First-principles data

formula & space group & case & observed & functional & remark & highest zone-center phonon frequency [cm⁻¹] \\
\hline
beta-InSe & P63/mmc & -4.5% biaxial strain in the (0001) plane, other dimensions held & unstrained InSe (P63/mmc): highest zone-centre phonon = 227 cm⁻¹ (micro-Raman at room temperature) & r2SCAN+D3(BJ)-ATM & without LO-TO splitting & 248 \\
barium zirconate & #140 & [001] axis strained uniaxially by -1% & unstrained BaZrO3 (cubic perovskite, Pm-3m): highest zone-centre phonon = 516 cm⁻¹ (single crystal, infrared reflectivity with Kramers-Kronig analysis) & SevenNet-0 (machine-learned potential) & doubtful; without LO-TO splitting & 787 \\